At the LDA level, FeCoPtNi (Pmmm) (+2.4% biaxial strain in the (010) plane, other dimensions held) shows a net magnetic moment μ of 1.39 μB/atom. In the lab, unstrained FeCoPtNi (alloy, Fm-3m) shows a saturation moment per atom of 1.452 μB (50 K, isothermal magnetization).

At the r²SCAN level, cubic gold manganese silicide AuMnSi (#216) shows a net magnetic moment μ of 1.36 μB/atom.